Computed values

We ran HSE on CuAu-ordered Ga₂AsP and found that its formation energy from the elements is -0.48 eV/atom.

We ran HSE on Mg2GaPN4 (Pc) and found that its theoretical energy band gap is 4.84 eV.

We ran r2SCAN+rVV10 on interstitial B in Cd2Zn2Te3Se (C2) and found that its binding energy of an extra boron atom to the host lattice is -3.75 eV, its change in cell volume induced by one extra boron atom is 19.7 Å3 and its change in total magnetization of the cell upon insertion of one B atom is 1 μB.

When GaInO₃ II is calculated with r²SCAN, the elongation of the equilibrium crystal shape is 1.486, the flatness of the Wulff construction is 1, the Wulff area fraction of the main facet family is 47 %, the area-weighted mean surface energy from the Wulff construction is 1.33 J m⁻², the formation energy at a particle size of 5 nm is -1.845 eV/atom and the sphericity of the equilibrium crystal shape is 0.91.

We ran RPA, on RPBE's structures on In₂Zr₄N(0 0 1) (#141) (sites: 1) and found that its adsorption energy ΔE_ads of H at the random-phase approximation (RPA) level is -0.12 eV.

When Hg₈Cu₁₆AgSi₇Te₂₄S₈(2 0 1̄) (#8) is calculated with r2SCAN+rVV10, the surface formation energy is 0.47 J m⁻².

We ran r²SCAN on ZrPd6Au (P4/mmm) and found that its net magnetization is 0.00 μB/atom.

When Ni₈Si₂P(2 0 1) (#12) (without spin polarization) is calculated with r²SCAN, the vacuum work function is 4.57 eV.

We ran HSE06+D3 on CuCdGaS3 (Cm) and found that its theoretical energy band gap is 1.55 eV.

When MoW₂ (#69) is calculated with r²SCAN, the density is 16.15 g/cm^3, the energy relative to competing phases is 5 meV per atom and the density of states at the Fermi level is 0.42 per eV per atom.

When B1 RbBr(1 0 0) is calculated with band alignment in G0W0 (on r2SCAN's bands), the ionisation energy of the most stable surface (G₀W₀) is 8.25 eV and the electron affinity from one-shot GW is 0.85 eV.

When Al₂Ir₂Nd (#129) is calculated with r²SCAN, the density is 10.49 g/cm^3, the energy relative to competing phases is -13 meV per atom and the density of states at the Fermi level is 0.42 per eV per atom.

When BeCu₂SiTe₄ (#121) is calculated with HSE, the theoretical energy band gap is 0.81 eV.

We ran r2SCAN+rVV10 on Ca8Mn15GeSb16 (Cm) and found that its volume is 26.1 Å3/atom.

When SnBi₁₂O₂₀ (#197) is calculated with r²SCAN, the shear modulus of elasticity is 34 GPa and the E-modulus is 85 GPa.

When CdZn(CO3)2 (R-3) is calculated with r²SCAN, the net magnetization is 0.00 μB/atom.

We ran GW (G0W0 from r2SCAN) on γ-BeLi₂SiO₄ (start: r²SCAN) and found that its theoretical energy band gap is 9.44 eV.

When Pd₂ThBaP₂ (#164) is calculated with r²SCAN, the compression modulus is 94 GPa.

When GdHCl₂(0001) (#194) is calculated with r2SCAN+rVV10, the ionization potential is 7.59 eV.

We ran r²SCAN on ε-SnAg₃(0 1 0) (#59) and found that its surface formation energy is 0.80 J m⁻².

When In32As24P8Cl (Imm2) (no spin) is calculated with r2SCAN+rVV10, the formation energy from the elements is -0.33 eV/atom.

When AlNi₃O₆ (#164) is calculated with r²SCAN, the volume is 9.8 Å3/atom.

When SrGeO₃(2 1 0) (#221) is calculated with r²SCAN, the surface formation energy is 1.12 J m⁻².

When the (10-10) surface of HfZr3N4 (P-3m1) (slab: large) is calculated with RPBE, the ΔE_CO* (RPBE) is -1.262 eV.

We ran r²SCAN on PdTi₅ (#65) and found that its highest magnetic moment on any atom is 0.61 μB, its saturation magnetic polarisation Js is 0.00 T, its magnitude of the spin polarisation of the Fermi-level density of states is 0.00 % and its magnetic energy difference ΔE = E_other − EFM (lowest-energy other order) is -24 meV per magnetic atom.

We ran optB88-vdW on CuTl₂KO₂ (#58) (remark: with most of the surface rearranged) and found that its flatness of the Wulff construction is 1.43 and its elongation of the equilibrium crystal shape is 1.39.

When InFe₂Y₆ (#71) is calculated with r2SCAN+rVV10, the volume is 26.1 Å3/atom.

When the (10-11) surface of ScHfTaO6 (P321) is calculated with r²SCAN, the surface formation energy is 1.50 J m⁻².

When Ag3SbS3 (P21/c) is calculated with r2SCAN+rVV10, the volume is 21.4 Å3/atom. Measurements on it find a volume of 21.49 Å³/atom (diffraction).

We ran r2SCAN+U on MnBF₅ (#15) and found that its formation energy from the elements is -3.03 eV/atom.

When ZnLaSbO(1 0 3) (#129) is calculated with r²SCAN (remark: may be polar), the surface formation energy is 0.72 J m⁻².

We ran HSE on NdSbO4 (C2/c) and found that its formation energy from the elements is -2.35 eV/atom.